Simulation summary

1. In3Al4As7 in No. 8, neutral hydrogen interstitial (H_i), 42-atom supercell: hybrid DFT (HSE06) (remark: doubtful: a missing or small moment may come from starting with too little spin, or none) theoretical largest energy gap near the Fermi level 1.436 eV, theoretical E_LUMO − E_HOMO 0.000 eV
2. orthorhombic magnesium tin nitride (100) surface, film thickness 8.9 Å: DFT (PBEsol) surface energy per unit area 1.67 J/m2
3. La2Y3LuO9 in No. 156, neutral vacant oxygen site (Va_O) (site 5 of 9), pure-element reservoirs, 45-atom supercell: hybrid DFT (HSE06) (remark: doubtful: it includes the strain energy of another functional's geometry) defect formation energy 6.74 eV
4. half-Heusler ErNiSb in F-43m: PET-OMat-S (machine-learned potential) average volume per atom 20.9 A^3/atom [lab value: volume 20.55 Å³/atom (diffraction)]
5. ScZrP2 in No. 166, neutral vacant zirconium site (Va_Zr), 52-atom supercell: DFT (r2SCAN) average outward displacement of the defect's nearest neighbors -0.005 Å, maximum change in position of a host atom 0.055 Å
6. lanthanum vanadate (LaVO4) in No. 14, indium at the vanadium position (In_V), x_In = 12.5%: r2SCAN+D3(BJ)-ATM total spin moment per cell 2 μ_B, maximum atom-resolved spin moment 0.791 μ_B
7. TiNiCo6 in No. 225: DFT (r2SCAN) (remark: doubtful) ρ_calc 8.497 g cm⁻³, average nearest-neighbour interatomic distance 2.514 Å, length of lattice vector a 7.112 Å, average distance between Ti and its 12 nearest neighbours 2.514 Å, average distance between Ni and its 12 nearest neighbours 2.514 Å
8. Ca3PdIn3Ge2 (10-10) surface in No. 189, film thickness 6.3 Å: r2SCAN+SOC (remark: doubtful: it includes the strain energy of another functional's geometry) surface energy per unit area 1.02 J/m2
9. SrCaGaSi in No. 38, neutral vacant strontium site (Va_Sr), 28-atom supercell: DFT (PBEsol) DOS near EF (about ±0.4 eV) 0.481 states/eV per atom
10. CsGdSe2 in No. 166: DFT (PBEsol) maximum atom-resolved spin moment 6.939 μ_B
11. Nb12Pd3In in No. 47: r2SCAN-L DOS near EF (about ±0.4 eV) 1.097 states/eV per atom
12. Rh2AgGa2 in P4/mbm, (100) surface, 10.6 Å film: optPBE-vdW DOS near EF (about ±0.2 eV) 0.450 states/eV per atom
13. MgIrAgIn in No. 216, platinum at the silver position (Pt_Ag), 1/8 substitution: hybrid DFT (HSE06) (remark: doubtful: it includes the strain energy of another functional's geometry) substitution energy E_sub -1.35 eV
14. paramontroseite VO2 in Pnma, (100) surface, 13.9 Å film: WC (remark: doubtful: it includes the strain energy of another functional's geometry) surface energy per unit area 0.58 J/m2
15. Ti2Ta2Co in No. 139, neutral cobalt on the tantalum site (Co_Ta), 25-atom supercell: WC spin polarization near the Fermi level -1.16 %, maximum atom-resolved spin moment 0.396 μ_B
16. Ba2Pt6SnGe in C2/m, neutral H interstitial, 30-atom cell, from the pure elements: SCAN (remark: doubtful: it includes the strain energy of another functional's geometry) defect formation energy -0.01 eV
17. Y5Ge3 in P63/mcm: hybrid DFT (HSE06) DOS near EF (about ±0.4 eV) 0.412 states/eV per atom
18. Y9Zn2Ga in Cmmm: SG4 average volume per atom 26.9 A^3/atom
19. ScAuIn, (11-20)-oriented film, thickness ≈ 9 Å, Al substituted for the outermost In: DFT (PBEsol) workfunction 4.25 eV
20. Mg3RhPt2In3 (10-10) surface in No. 189, film thickness 20.0 Å: hybrid DFT (HSE06) DOS near EF (about ±0.2 eV) 0.369 states/eV per atom
21. ordered WSe0.5Te1.5 in No. 187, neutral selenium on the tungsten site (Se_W) (site 3 of 3), pure-element reservoirs, 48-atom supercell: r2SCAN+rVV10 defect formation energy 2.48 eV
22. ordered ZrZnGa0.5Al0.5 (11-20) surface in No. 187, film thickness 4.3 Å: DFT (PBEsol) DOS near EF (about ±0.2 eV) 1.016 states/eV per atom
23. LaIrSn3, (100)-oriented film, thickness: approx. 10 Å, indexing: ordered cell: hybrid DFT (HSE06) workfunction 4.20 eV
24. ordered FeGa0.25Al0.75 in No. 47, nickel at the iron position (Ni_Fe) (next to 6 Al and 2 Ga), 1/16 substitution: vdW-DF2 (remark: doubtful: it includes the strain energy of another functional's geometry) substitution energy E_sub -0.68 eV